Calculated properties

Crystal	Symmetry	System	Method	Remark	Highest-frequency Γ mode without LO–TO splitting [cm^-1]	lab value
rhombohedral gallium sesquioxide	R-3, #148	at a pressure of 6 GPa	r²SCAN	without LO-TO splitting	721	Ga2O3 (C2/m): highest zone-centre phonon 767 cm⁻¹ (at room temperature, by Raman scattering, on a single crystal)
hexagonal BaNi intermetallic	P6_3/mmc, #194	-	SevenNet-0 (machine-learned potential)	without LO-TO splitting	107	-